Computed values

When magnesium zinc sulfide (Mg<sub>6</sub>ZnS<sub>7</sub>) (R-3m) is calculated with DFT-PBE, the calculated bandgap energy is 1.9 eV. We ran DFT (r2SCAN) on strontium selenide (SrSe<sub>2</sub>) (I4/mcm) (same cell size and shape as SrS<sub>2</sub>) and found that its calculated bandgap energy is 0.8 eV. We ran DFT-PBEsol on a free-standing 2D crystal of GeSe<sub>2</sub> (both in-plane lattice constants changed by +0.8%) and found that its calculated bandgap energy is 0.0 eV. Experiment gives unstrained PdCrO2 (R-3m) a band gap of 0 eV (a metal, no gap). We ran revPBE on PdCrO2 (C2/m) (-3% uniaxial strain along [010]) and found that its calculated bandgap energy is 0.0 eV. We ran DFT-PBEsol on zirconium hafnium oxide (Zr<sub>3</sub>HfO<sub>8</sub>) (Amm2) (-0.75% (001) biaxial strain) and found that its calculated bandgap energy is 4.1 eV. When mercury arsenide (Hg<sub>4</sub>As) (R-3m) is calculated with WC, the calculated bandgap energy is 0.0 eV. When Sn2Ge2SSeTe2 (Pm) is calculated with DFT (LDA), the calculated bandgap energy is 0.3 eV. In experiments on unstrained SiP2 (Pbam), the optical gap is 1.89 eV (300 K, optical absorption). When orthorhombic SiP<sub>2</sub> (Pbam) (sheared by +4.5% between the [010] and [001] axes) is calculated with r2SCAN+D3(BJ), the calculated bandgap energy is 1.4 eV. Experiment gives GaSb (F-43m) a band gap of 0.72 eV (sphalerite, at Γ). When zinc-blende GaSb (F-43m) is calculated with TASK, the calculated bandgap energy is 0.9 eV. We ran LAK on indium gallium tin oxide (InGaSnO<sub>5</sub>) (P2/m) and found that its calculated bandgap energy is 2.0 eV. In the lab, unstrained CsCl (CsCl type, Pm-3m) shows a band gap of 8.3 eV (mostly low-temperature values). We ran GW (G0W0@PBE) on B2 CsCl (+1.5% (110) biaxial strain) and found that its calculated bandgap energy is 7.4 eV. When unstrained ZnSe0.5Te0.5 (alloy, F-43m) is measured, the band gap is 2.3 eV. We ran RPBE on Zn<sub>2</sub>TeSe (P-4m2) ((100) biaxial strain, ε<sub>∥</sub> = +1%, ε<sub>⊥</sub> = 0) and found that its calculated bandgap energy is 0.9 eV. In experiments on Zn2Te3O8 (C2/c), the band gap is 3.75 eV (single crystal, optical absorption). We ran DFT-PBE on zincospiroffite (Zn<sub>2</sub>Te<sub>3</sub>O<sub>8</sub>) and found that its calculated bandgap energy is 3.2 eV. As measured, unstrained Bi2S3 (orthorhombic, Pnma) has a band gap of 1.3 eV. When bismuth sulfide (Bi<sub>2</sub>S<sub>3</sub>) (Pnma) (same cell size and shape as Bi<sub>2</sub>Se<sub>3</sub>) is calculated with DFT-PBE, the calculated bandgap energy is 1.3 eV. Experimentally, TiO2 (anatase, I41/amd) has a band gap of 3.2 eV. When titanium oxide (TiO<sub>2</sub>) (Fd-3m) is calculated with hybrid DFT (HSE06), the calculated bandgap energy is 4.8 eV. We ran DFT (r2SCAN) on Ni<sub>3</sub>PdGeSi (Pmma) (P = 4.5 GPa) and found that its calculated bandgap energy is 0.0 eV. When scandium indium gallium oxide (Sc<sub>2</sub>InGaO<sub>6</sub>) (R3) is calculated with rSCAN, the calculated bandgap energy is 3.9 eV. We ran PBE+D3(BJ) on AuCuBr2 (P-4m2) (on the lattice of AgCuBr2) (remark: doubtful: the gap is so narrow that the bands may be crossed or inverted) and found that its calculated bandgap energy is 0.1 eV. When intermetallic AuAg<sub>3</sub>In<sub>4</sub> (P3m1) is calculated with DFT (LDA), the calculated bandgap energy is 0.0 eV. We ran DFT-PBEsol on intermetallic Ag<sub>2</sub>NiSn (Fm-3m) (P = 3 GPa) and found that its calculated bandgap energy is 0.0 eV. When SbGaSe2Te (R3m) is calculated with PBE+D3, the calculated bandgap energy is 0.0 eV. When indium aluminum nitride (In<sub>7</sub>AlN<sub>8</sub>) (Pm) is calculated with rSCAN, the calculated bandgap energy is 0.4 eV. Measurements on unstrained AlLaO3 (perovskite, R-3c) find a band gap of 5.6 eV. We ran DFT-PBE on rhombohedral AlLaO<sub>3</sub> (R-3c) ((0001) biaxial strain, ε<sub>∥</sub> = +2%, ε<sub>⊥</sub> = 0) and found that its calculated bandgap energy is 4.0 eV. When monoclinic NaOH (+2% (001) biaxial strain) is calculated with hybrid DFT (HSE06), the calculated bandgap energy is 4.8 eV.